Compound & Symmetry & System & Theory & V/N [Å^3/atom] & experiment \\
\hline
orthorhombic SbAsS$_{3}$ & Pnma, #62 & - & r2SCAN+rVV10 & 23.7 & - \\
hexagonal Fe$_{3}$InGe$_{2}$ & P6/mmm, #191 & - & r2SCAN & 15.6 & - \\
hexagonal cadmium telluride (CdTe) & P6$_{4}$22, #181 & - & r2SCAN+rVV10 & 30.8 & CdTe (F-43m): volume = 34.01 Å³/atom (diffraction) \\
Ho3CuSnS7 & P63 & - & HSE06 & 21.0 & - \\
orthorhombic Y$_{3}$Ni$_{6}$Pb$_{5}$ & Immm, #71 & - & r2SCAN & 19.4 & - \\
monoclinic SrTa$_{11}$Si$_{24}$ & C2, #5 & - & r2SCAN & 14.9 & - \\
KCuTe2 & P4/nmm & - & r2SCAN & 29.3 & - \\
monoclinic LaCuTeSe & P2$_{1}$/c, #14 & - & r2SCAN+rVV10 & 24.7 & - \\
rhombohedral Sc$_{8}$TiN$_{6}$ & R-3, #148 & - & r2SCAN+rVV10 & 13.7 & - \\
Y3Ni19B10 & C2/m & - & r2SCAN & 10.1 & - \\
monoclinic Ni$_{7}$Ga$_{3}$ & C2/m, #12 & - & r2SCAN & 11.2 & - \\
orthorhombic Ti$_{3}$As$_{4}$O$_{12}$ & Ccc2, #37 & - & HSE06 & 13.3 & - \\
monoclinic Zr$_{8}$Ti$_{8}$Sb$_{8}$O & Cm, #8 & NM calculation & r2SCAN & 19.9 & - \\
monoclinic zirconium tetraiodide (ZrI$_{4}$) & P2/c, #13 & - & r2SCAN+rVV10 & 41.0 & - \\
rhombohedral SmBi$_{3}$O$_{6}$ & R-3, #148 & - & r2SCAN & 17.8 & - \\
monoclinic CdRu$_{15}$C$_{64}$O$_{64}$ & C2/m, #12 & - & r2SCAN+rVV10 & 15.4 & - \\
triclinic Y$_{16}$Mo$_{15}$O$_{46}$(SO$_{2}$) & P1, #1 & - & r2SCAN+U & 12.5 & - \\
orthorhombic Sr$_{2}$CdBi$_{2}$ & Cmc2$_{1}$, #36 & - & r2SCAN+rVV10 & 34.9 & - \\
orthorhombic Ba$_{11}$Sb$_{10}$ & Immm, #71 & - & r2SCAN+rVV10 & 39.2 & volume = 38.60 Å³/atom (diffraction) \\
orthorhombic RhPdB & Fdd2, #43 & - & r2SCAN+rVV10 & 12.0 & - \\
orthorhombic CuInTeS & I2$_{1}$2$_{1}$2$_{1}$, #24 & - & r2SCAN+rVV10 & 25.2 & - \\
tetragonal NaLa$_{16}$Cu$_{15}$Sb$_{32}$ & I-42m, #121 & - & r2SCAN+rVV10 & 24.9 & - \\
trigonal CdSb$_{2}$O$_{6}$ & P-31m, #162 & - & HSE06 & 12.9 & - \\
Pr2H4Te & R-3m & - & r2SCAN & 16.0 & - \\
tetragonal Ti$_{6}$ON$_{2}$ & P4$_{2}$/mnm, #136 & - & r2SCAN+rVV10 & 12.2 & - \\
Zn2TeO5 & C2/c & - & r2SCAN+rVV10 & 11.1 & - \\
tetragonal MnPd$_{6}$Bi & P4/mmm, #123 & - & r2SCAN+rVV10 & 15.8 & - \\
monoclinic bismuth disulfide (BiS$_{2}$) & C2/m, #12 & - & r2SCAN+D4 & 24.2 & - \\
TaCoSi & Pnma & - & r2SCAN & 13.0 & - \\
Ta2GaC MAX phase & P63/mmc & no spin & r2SCAN & 14.2 & - \\
tetragonal RbLiS & P4/nmm, #129 & - & r2SCAN+rVV10 & 23.1 & volume = 23.67 Å³/atom (diffraction) \\
monoclinic Sr$_{3}$In$_{3}$Al & C2/m, #12 & - & r2SCAN+rVV10 & 31.9 & - \\